Calculated properties

Formula	Space group	Case	Functional	Remark	Result	experiment
tetragonal MoCu<sub>2</sub>Se<sub>4</sub>	P-42m, #111	free-standing 2D crystal, 2 layers	r2SCAN+rVV10	-	mean nearest-neighbour distance 2.374 Å; thickness d from the bottommost to the topmost atom 8.320 Å; mean layer spacing 5.508 Å	-
triclinic Al<sub>5</sub>Ag<sub>3</sub>	P1, #1	neutral Al vacancy (VAl) (site 5 of 5), 32-atom cell	DFT-HSE06	-	density of states within about 0.4 eV of the Fermi energy 0.289 states/eV per atom	-
MnFe3Se4	P-42m	As substituting for Se, 1 in 16	DFT-r2SCAN	doubtful: it includes the strain energy of another functional's geometry	energy of substitution 0.74 eV	-
rhombohedral Al<sub>2</sub>ZnLa<sub>4</sub>	R-3m, #166	-	PET-OMAD-S (machine-learned potential)	-	C11 48.13 GPa; C12 49.56 GPa; C13 26.34 GPa; C33 67.26 GPa; C44 -2.62 GPa	-
tetragonal AlCuNi<sub>2</sub>	I-4m2, #119	-	DFT-PBEsol	-	density of states within about 0.4 eV of the Fermi energy 0.698 states/eV per atom	-
orthorhombic TaYO<sub>4</sub>	Pmn2<sub>1</sub>, #31	(100) surface, 5.3 Å film	DFT-HSE06	-	computed direct gap E<sub>g</sub>,dir 4.935 eV	bulk TaYO4 (C2/c): optical gap = 5.0 eV (single crystal, absorption edge from Tauc plots of polarized transmittance)
orthorhombic Al<sub>2</sub>GaSc<sub>3</sub>P<sub>6</sub>	C222, #21	-	PET-OMAD-S (machine-learned potential)	-	heat of formation -0.71 eV per atom	-
δ-Al<sub>3</sub>FeSi<sub>2</sub>	Pbcn, #60	Ge atom occupying an Al lattice site (GeAl) (10-fold site), 1 in 12	DFT (LDA)	-	energy of substitution 0.61 eV	-
K2CdGeSe4	I-4	-	DFT-HSE06	-	heat of formation -0.90 eV per atom	-
La6Pd12PtZn4	Im-3m	far pair	r2SCAN+rVV10	doubtful: it includes the strain energy of another functional's geometry	binding energy E<sub>b</sub> of the defect pair (negative for attraction) -0.005 eV	-
Sr4HfCoO8	No. 65	neutral Sr vacancy (V_Sr) (site 2 of 2), 28-site supercell	AK13	-	total spin magnetic moment of the cell 4 μ_B; largest on-site spin moment 1.330 μ_B	-
marcasite-type OsTe<sub>2</sub>	-	(100) surface, 15.8 Å film	MS-PBEl	doubtful: it includes the strain energy of another functional's geometry	E<sub>surf</sub> 1.67 J/m^2	-